Computed values

When BaPbO3 (orthorhombic distorted perovskite, Imma) is measured, a = 6.02, b = 6.063, c = 8.501 Å (ceramic, 300 K, Ibmm setting, X-ray powder diffraction, on the paper's own axes). When unstrained BaPbO3 (perovskite, Pm-3m) is measured, the density is 8.3 g/cm³.
Q: What does r2SCAN give for the barium lead oxide BaPbO<sub>3</sub> (No. 74) (uniaxially strained by -1% along [100])?
A: The a-axis length is 5.993 Å, the length of lattice vector b is 8.564 Å, the c lattice constant is 6.147 Å, the volumetric mass density is 8.265 g/cm^3, the avg. NN distance r<sub>NN</sub> is 2.276 Å and the distance from oxygen to the closest atom in its first coordination shell is 2.170 Å.

Task: estimate the PBEsol result for the cobalt manganese phosphide CoMnP (No. 189) (uniaxially strained by +0.75% along [1-100]).
Answer: a-axis length 5.798 Å, c lattice constant 3.381 Å, volumetric mass density 7.367 g/cm^3, avg. NN distance r<sub>NN</sub> 2.246 Å, distance from cobalt to the closest atom in its first coordination shell 2.182 Å and maximum first-shell bond length around cobalt 2.247 Å

Q: What does LDA give for the iron cobalt nickel boride Fe<sub>2</sub>CoNiB<sub>4</sub> (No. 6)?
A: The a-axis length is 3.879 Å, the length of lattice vector b is 3.005 Å, the c lattice constant is 5.131 Å, the volumetric mass density is 7.567 g/cm^3, the avg. NN distance r<sub>NN</sub> is 1.941 Å and the β angle of the conventional unit cell is 90.63 degrees.

Task: estimate the PBE result for the potassium cadmium chloride K<sub>3</sub>Cd<sub>2</sub>Cl<sub>7</sub> (No. 139).
Answer: a-axis length 5.281 Å, c lattice constant 25.96 Å, volumetric mass density 2.708 g/cm^3, avg. NN distance r<sub>NN</sub> 2.779 Å, distance from cadmium to the closest atom in its first coordination shell 2.562 Å and maximum first-shell bond length around cadmium 2.662 Å